Within DFT (PBEsol), the (001) face of Ni3Ga4 intermetallic [C2/m] (4.6 Å film) is found to have a mean distance to the nearest neighbour of 2.373 Å, a distance between the film's outermost nuclei of 2.789 Å and a shortest distance between two atoms of 2.354 Å.

Mo2S3Se [P-3m1] was studied in PBE+D3(BJ), where its calculated widest gap near the Fermi level equals 0.413 eV and its calculated gap between filled and empty levels equals 0.413 eV. In experiments on Mo2S3Se (alloy, P63/mmc), the optical gap is 1.79 eV (1 layer, photoluminescence).

Within DFT (PBE), ordered LiAgSnSb1.5As0.5 [Fmm2] is found to have a mean distance from As to its 6 nearest neighbours of 2.711 Å.

the Al2NP(11-20) surface [R3m] (6.9 Å film) was studied in HSE06 hybrid DFT, where its electron affinity equals 3.53 eV.

Within DFT (PBE), the Cl_C defect in Ca2Si3C [R32] (1 in 4) is found to have a density of states within about 0.4 eV of the Fermi level of 0.342 states/eV per atom.

Within DFT (PBEsol), the Ca4Sb2Se(11-20) surface [P-6m2] (7.4 Å film) is found to have an ionization energy of 3.67 eV.

Within DFT (PBE), F substituting for C in a sheet of C (1 in 32) (remark: doubtful) is found to have a net spin moment of the cell of 0.333 μB and a largest spin moment on one atom of 0.039 μB.

Ta4NbVC2N4 [P3m1] was studied in MACE-MPA-0 (machine-learned potential), where its volume equals 10.7 Å³ per atom.